DFT results

Crystal, Space group, Method, Result, experiment
SnO2, "Ibam, no. 72", DFT (r2SCAN), V/N 17.0 Å^3/atom, SnO2 (P42/mnm): volume 11.92 Å³/atom (diffraction)
SiTeS, "I2_12_12_1, no. 24", PET-MAD-S 1.6 (machine-learned potential), Voigt–Reuss–Hill shear modulus 16.39 GPa; Young's modulus (Voigt–Reuss–Hill average) 40.06 GPa; max. Γ phonon freq. (computed cell) 490.8 cm-1; mixing enthalpy with respect to I-42d SiS2 and I-42d SiTe2 38.17 meV atom⁻¹; Poisson's ratio (Voigt–Reuss–Hill average) 0.223; polycrystalline longitudinal elastic wave velocity v_l 3.536 km s⁻¹, -